Simulation summary

According to MACE-MPA-0 (machine-learned potential), Pb₃ZrTi₂O₉ (P4mm) has a mean atomic volume of 14.7 Å³/atom.

At the DFT-PBE level, FePtSe2 (P-3m1) shows a mean atomic volume of 18.0 Å³/atom.

According to PBE+D3, CuGaCl₄ (Cmmm) has a mean atomic volume of 21.1 Å³/atom. When CuGaCl4 (P-42c) is measured, the volume is 24.90 Å³/atom (288 K, diffraction).

At the MACE-MPA-0 (machine-learned potential) level, MgLaLuO₄ (I4mm) (at 6 GPa) shows a mean atomic volume of 12.2 Å³/atom.

At the DFT-PBEsol level, Ca₂TiSnO₆ (Fm3̄m) shows a mean atomic volume of 12.2 Å³/atom.

At the DFT-PBE level, ordered Hf₀.₅Zr₀.₅NiSn (R3m) (-2% uniaxial strain along [0001]) shows a mean atomic volume of 19.1 Å³/atom.

According to DFT-PBEsol, SrY₂CoO₅ (Immm) (spins alternating (001) planes) has a mean atomic volume of 12.8 Å³/atom.

According to PET-OMAD-S (machine-learned potential), zinc-blende GeC (F-43m) (-0.75% biaxial strain in the (110) plane) has a mean atomic volume of 11.7 Å³/atom.

At the DFT-PBE level, MgGePBi (R3m) (-1.6% uniaxial strain along [1-100]) shows a mean atomic volume of 26.0 Å³/atom.

According to DFT (r2SCAN), PbGe2 (P3m1) has a mean atomic volume of 28.4 Å³/atom.

According to r2SCAN+D3(BJ), MgGeAs₂ (Pna2₁) has a mean atomic volume of 24.3 Å³/atom.

According to Stillinger-Weber (force field), wurtzite CdTe (P6₃mc) has a mean atomic volume of 34.0 Å³/atom. When CdTe (F-43m) is measured, the volume is 34.01 Å³/atom (diffraction).

At the DFT (r2SCAN) level, LaIr₃Ge₂ (P6/mmm) (-1.5% uniaxial strain along [1-100]) shows a mean atomic volume of 17.6 Å³/atom.

According to PET-OMat-S (machine-learned potential), ZrSiO4 (P-6m2) has a mean atomic volume of 23.7 Å³/atom. Measurements on ZrSiO4 (I41/amd) find a volume of 10.94 Å³/atom (diffraction).

According to DFT-PBE, wurtzite BAs (P6₃mc) has a mean atomic volume of 13.9 Å³/atom. Measurements on BAs (F-43m) find a volume of 13.63 Å³/atom (diffraction).

According to DFT-PBE, ordered PbZr₀.₅Ti₀.₅O₃ (P4/mmm) (started as Cmmm) has a mean atomic volume of 13.6 Å³/atom.

According to PET-OMat-S (machine-learned potential), Sc₂AsPO₈ (I4̄m2) has a mean atomic volume of 11.4 Å³/atom.

According to DFT-PBE, ordered LaPd₂Ga₁.₅Al₁.₅ (P6/mmm) (+1% biaxial strain in the (10-10) plane) has a mean atomic volume of 19.2 Å³/atom.

At the PET-OMAD-S+D3(BJ) (machine-learned potential) level, ScNbP₂I₂ (Pm) shows a mean atomic volume of 24.6 Å³/atom.

According to DFT-PBE, NaCaAlAs₂ (Pmmm) has a mean atomic volume of 29.3 Å³/atom.

According to PBE+U, spinel MgFe₂O₄ has a mean atomic volume of 11.1 Å³/atom. Experiment gives MgFe2O4 (Fd-3m) a volume of 10.43 Å³/atom (diffraction).

According to SevenNet-l3i5 (machine-learned potential), HfTa₂C₃ (Immm) has a mean atomic volume of 11.6 Å³/atom.

At the MACE-MPA-0 (machine-learned potential) level, MoCrSi₂ (P2₁) shows a mean atomic volume of 13.8 Å³/atom.

According to DFT (r2SCAN), Ag₂CuSn (P6̄m2) (at 4 GPa) has a mean atomic volume of 17.3 Å³/atom.